Q: What does DFT-LDA give for the (001) surface of W2MoSi6 (C222) (13.2 Å film) (remark: doubtful: it includes the strain energy of another functional's geometry)?
A: The surface energy is 2.34 J/m².

Q: What does GGA-PBEsol give for Ag3Cu3In2 (Pmm2)?
A: The density of states within about 0.4 eV of the Fermi level is 0.302 states/eV per atom.

Task: estimate the PBE+D3(BJ) result for a sheet of WSSe (R3m) (5 layers).
Answer: cleavage energy 0.68 J/m²

Q: What does GGA-PBEsol give for Pb2HfTiO6 (R3m)?
A: The lattice constant a is 5.680 Å and the lattice constant c is 14.07 Å.

Task: estimate the MS2 result for a (11-20)-oriented TaTiSi2 surface (#187) (7.3 Å thick film) (remark: doubtful: it includes the strain energy of another functional's geometry).
Answer: surface energy 2.16 J/m²

Q: What does GGA-PBEsol give for a (110)-oriented MoGeSi surface (#107) (4.6 Å thick film)?
A: The density of states within about 0.2 eV of the Fermi level is 0.738 states/eV per atom.

Task: estimate the PET-OMAD-S (machine-learned potential) result for GeSc2SeTe3 (Imm2).
Answer: volume 26.6 Å³ per atom

Q: What does GGA-PBEsol give for HfO2 (hafnium dioxide) (#137)?
A: The volume is 11.0 Å³ per atom.
Measurements on HfO2 (P21/c) find a volume of 11.53 Å³/atom (diffraction).

Task: estimate the MACE-MPA-0 (machine-learned potential) result for a neutral vacant niobium site (Va_Nb) in NbTaO5 (#6) (28 atoms per supercell, pure elements as reference) (remark: doubtful).
Answer: formation energy 14.51 eV

Q: What does MACE-MPA-0 (machine-learned potential) give for NbTiO4 (#65)?
A: The volume is 11.5 Å³ per atom.

Task: estimate the r²SCAN result for Ge substituting for Si (site 2 of 3) in Sn3Si3N8 (Pm) (1 in 6).
Answer: calculated widest gap near the Fermi level 1.888 eV and calculated gap between filled and empty levels 1.888 eV

Task: estimate the GGA-PBE result for Nb4TaN5 (#187).
Answer: density of states within about 0.4 eV of the Fermi level 0.113 states/eV per atom

Task: estimate the RPBE result for a slab cut parallel to the (110) plane of InAs (indium(III) arsenide) (slab thickness of about 13 Å).
Answer: ionization energy 4.79 eV

Q: What does r²SCAN+D3(BJ) give for TaHfTe4 (#10)?
A: The density of states within about 0.4 eV of the Fermi level is 0.469 states/eV per atom.

Q: What does HSE give for a neutral vacant arsenic site (Va_As) (site 2 of 5) in Ga3In3As5Sb (#156) (calculated in a cell of 48 atoms)?
A: The calculated gap between filled and empty levels is 0.000 eV.

Task: estimate the GGA-PBEsol result for a (100)-oriented CuYAsP surface (#129) (5.7 Å thick film).
Answer: work function 4.40 eV